alpha-KrF2: calculated and measured properties

Lattice constant a
- calculated, HSE06+D3: 4.27 Å
- experiment: 4.179 Å (single crystal, 148 K, single-crystal X-ray diffraction)

Lattice constant c
- calculated, r2SCAN+D3(BJ): 6.494 Å
- calculated, HSE06+D3: 6.584 Å
- experiment: 6.489 Å (single crystal, 148 K, single-crystal X-ray diffraction)